Computed values

- In₂AlPSb₂ (Cm), at 2 GPa: mTASK calculated min. direct gap 1.432 eV
- LuTi2Ga4 (I4/mmm), +1.2% uniaxial strain along [001]: PET-OMAD-S (machine-learned potential) (remark: without LO-TO splitting) top zone-centre optical mode 287 cm^-1
- Te (P3₁21), +1.5% shear strain between [0001] and [1-100]: PET-OMat-S (machine-learned potential) (remark: without LO-TO splitting) top zone-centre optical mode 133 cm^-1 [experiment: unstrained Te (P3221): highest zone-centre phonon = 141 cm⁻¹ (Raman at room temperature)]
- In3Al2P2Sb3 (R3m), -3% biaxial strain in the (0001) plane: GAM lowest optical-branch frequency at the BZ center (negative for an imaginary mode) 31.75 cm^-1
- LaY₂In₃ (P4/mmm): HSE06 hybrid DFT bulk modulus K 58 GPa
- HfFe2Pd9 (P-3m1): HSE06 hybrid DFT (remark: not the ground state) average DOS within approximately ±0.4 eV of the Fermi level 0.318 states/eV per atom, spin polarization ratio near the Fermi energy -10.61 %, largest local magnetic moment (spin contribution) 3.919 Bohr magnetons, ΔE_mix vs. Pm3̄m FePd₃ and Pm3̄m HfPd₃ 0.748 meV per atom
- Mn2Co4In3Ga3 (I4/mmm): SevenNet-l3i5 (machine-learned potential) mean atomic volume 14.6 Å³/atom
- HfV₃Ru₄ (P4/mmm): GGA-PBEsol (remark: without LO-TO splitting) top zone-centre optical mode 260 cm^-1